Simulation summary

Task: estimate the r2SCAN result for GaMgLiH6 (P2/c).
Answer: formation enthalpy -0.14 eV per atom

Task: estimate the r²SCAN+rVV10 result for InAuP2 (C222_1).
Answer: formation enthalpy -0.10 eV per atom

Task: estimate the r2SCAN result for Mn3Pt2Sn2 (I-42d).
Answer: formation enthalpy -0.51 eV per atom

Task: estimate the PBE result for BaCeO3 (R-3).
Answer: formation enthalpy -3.12 eV per atom
Experimentally, BaCeO3 (Pnma) has a formation enthalpy of -1690 kJ/mol (298.15 K, solution calorimetry in HCl + KI).

Q: What does r²SCAN+U give for AlScCoO4 (Imma)?
A: The formation enthalpy is -2.94 eV per atom.

Task: estimate the PBE result for Cu2SiSe3 (Cc).
Answer: formation enthalpy -0.28 eV per atom

Q: What does r2SCAN give for Be2Ru (P6_3/mmc)?
A: The formation enthalpy is -0.34 eV per atom.

Task: estimate the r2SCAN result for Bi5Ca4Li4Na3 (I-4).
Answer: formation enthalpy -0.77 eV per atom

Task: estimate the r²SCAN+rVV10 result for IrCoFe2 (P4/mmm).
Answer: formation enthalpy -0.18 eV per atom

Task: estimate the r2SCAN result for VCO3 (R-3c).
Answer: formation enthalpy -1.85 eV per atom

Q: What does r2SCAN give for Rh6Sc5Si6 (Im-3m)?
A: The formation enthalpy is -1.03 eV per atom.

Task: estimate the optB86b-vdW result for GeAs4Te7 (P-3m1).
Answer: formation enthalpy -0.02 eV per atom

Q: What does r2SCAN give for Li2CoSnS4 (Pc)?
A: The formation enthalpy is -0.92 eV per atom.

Q: What does r2SCAN give for PdEuH3 (Pm-3m)?
A: The formation enthalpy is -0.59 eV per atom.

Task: estimate the PBE result for Pt2Te3 (R-3m).
Answer: formation enthalpy -0.38 eV per atom

Q: What does r²SCAN+rVV10 give for RbBBrF3 (Pmn2_1)?
A: The formation enthalpy is -2.70 eV per atom.

Q: What does HSE06 give for LaBa2SbO6 (R-3)?
A: The formation enthalpy is -2.67 eV per atom.

Task: estimate the r2SCAN result for WZrC2 (P6_3/mmc).
Answer: formation enthalpy -0.56 eV per atom

Q: What does r2SCAN give for Rh4Si5 (P2_1/m)?
A: The formation enthalpy is -0.76 eV per atom.

Task: estimate the r2SCAN result for Mn2BiGdO6 (Pmc2_1).
Answer: formation enthalpy -2.32 eV per atom

Task: estimate the PBE result for ZnBaF4 (Cmc2_1).
Answer: formation enthalpy -3.10 eV per atom

Q: What does r2SCAN give for MgCO3 (Pnma)?
A: The formation enthalpy is -2.17 eV per atom.
Experimentally, MgCO3 (magnesite, R-3c) has a formation enthalpy of -1095.8 kJ/mol (298.15 K).

Q: What does r2SCAN give for Ge4P3H7 (R3)?
A: The formation enthalpy is 0.05 eV per atom.

Q: What does r2SCAN give for NiLuSi2 (Cmcm)?
A: The formation enthalpy is -0.81 eV per atom.

Task: estimate the HSEsol result for Rb2AuSb (Cmcm).
Answer: formation enthalpy -0.52 eV per atom

Q: What does r²SCAN+rVV10 give for PaYBr8 (Cm)?
A: The formation enthalpy is -1.75 eV per atom.

Task: estimate the PBE result for Ir3NbB2 (P6/mmm).
Answer: formation enthalpy -0.27 eV per atom

Task: estimate the r2SCAN result for InRhMg (Pmmm).
Answer: formation enthalpy -0.49 eV per atom

Q: What does PBE give for Mg2EuN2 (P-3m1)?
A: The formation enthalpy is -0.74 eV per atom.

Q: What does r²SCAN+U give for FeSr2O3Br (P4/nmm)?
A: The formation enthalpy is -2.56 eV per atom.

Q: What does r²SCAN+D3 give for CuNCl (P-3m1)?
A: The formation enthalpy is -0.40 eV per atom.

Q: What does r2SCAN give for Al2Co4TaTi (P4/mmm)?
A: The formation enthalpy is -0.55 eV per atom.